We ran PBEsol on LiCrSe2 (P-3m1) and found that its largest spin moment on one atom is 2.931 μB, its magnetocrystalline anisotropy (positive for an easy axis) is 0.009 meV/atom, its magnetocrystalline anisotropy per volume (positive for an easy axis) is 0.083 MJ/m³ and its orbital moment of the most magnetic element is 0.006 μB. When Pd4NdLa2Mg4 (#71) is calculated with PBEsol, the largest spin moment on one atom is 3.201 μB. When CrSCl (#156) (under 2 GPa) is calculated with rev-vdW-DF2+SOC, the largest spin moment on one atom is 2.898 μB and the largest orbital moment on one atom, in size is 0.017 μB. We ran PBEsol on NiCN2 (#63) and found that its largest spin moment on one atom is 0.995 μB. We ran HSE06 on HfTi2CrC2N2 (#8) (ordering with Cm symmetry, 42% of pairs unlike) and found that its largest spin moment on one atom is 2.724 μB. We ran HSE06 on InVO3 (#194) (with the lattice vectors of VGaO3) and found that its largest spin moment on one atom is 1.882 μB. Measurements on unstrained MnSeO4 (α, NiSO4 type, Cmcm) find an ordered moment of 4.76 μB (for Mn, 5 K, neutron diffraction). We ran r²SCAN on MnSeO4 (#63) (biaxially strained by -2.25% in the (001) plane, cell otherwise fixed) and found that its largest spin moment on one atom is 4.546 μB, its energy relative to the unstrained cell is 8.576 meV/atom and its mean in-plane stress, positive in tension is -4.358 GPa. We ran PBEsol on RhCuF6 (#148) and found that its largest spin moment on one atom is 0.756 μB. When C8H20AsLiO4 (#15) (under 6 GPa) is calculated with LC-ωPBE, the largest spin moment on one atom is 0.767 μB. When CoNa2S2 (#72) is calculated with r²SCAN, the largest spin moment on one atom is 2.394 μB. When La6IrO12 (R-3) is calculated with r²SCAN, the largest spin moment on one atom is 1.653 μB. We ran HSE06 on Fe9O10 (#2) (remark: not the ground state) and found that its largest spin moment on one atom is 4.001 μB. When TaTiVO6 (#102) is calculated with PBEsol, the largest spin moment on one atom is 1.568 μB. As measured, unstrained Au4V (I4/m) has an ordered moment of 1 μB (for V, pulsed-field magnetization). When Au4V (#12) (shear strain of +2.4% between the [010] and [100] directions) is calculated with PBEsol (remark: doubtful: the result may have an error that comes from the set-up or the analysis), the largest spin moment on one atom is 2.012 μB. When CuFr2Cl5 (#123) (under biaxial strain of +0.75% in the (001) plane) is calculated with HSE06 (remark: doubtful: the k-mesh, or the interpolation on it, may be too coarse), the largest spin moment on one atom is 0.660 μB. When AmI3 (#176) is calculated with LDA+U, the largest spin moment on one atom is 6.350 μB. We ran PBEsol on VBa2O3 (#12) (with the lattice vectors of Sr2VO3) and found that its largest spin moment on one atom is 1.883 μB. When SrCu3Ge4O12 (Im-3) (on the lattice of SrCu3Sn4O12) is calculated with PBEsol, the largest spin moment on one atom is 0.567 μB. When LaCoZn3 (Pm-3m) (at 15 GPa) is calculated with optB88-vdW+SOC (remark: doubtful), the largest spin moment on one atom is 0.003 μB. When MnAg2SiS4 (#121) (↑↑↓ spin order) is calculated with PBEsol, the largest spin moment on one atom is 3.964 μB and the energy relative to the parallel start is -12.76 meV per Mn atom. When V2MoSe6 (P-6m2) (+1% uniaxial strain along [11-20]) is calculated with rev-vdW-DF2, the largest spin moment on one atom is 0.837 μB, the energy relative to the unstrained cell is 0.837 meV/atom and the uniaxial stress, positive in tension is 1.321 GPa. We ran LDA+U+SOC on a free-standing 2D crystal of PuI3 and found that its largest spin moment on one atom is 4.599 μB and its largest orbital moment on one atom, in size is 4.125 μB. We ran LMBJ on MgVI4 (C2/m) (spins parallel) and found that its largest spin moment on one atom is 2.604 μB. When RbCrVCl6 (P-31c) is calculated with WC, the largest spin moment on one atom is 3.015 μB.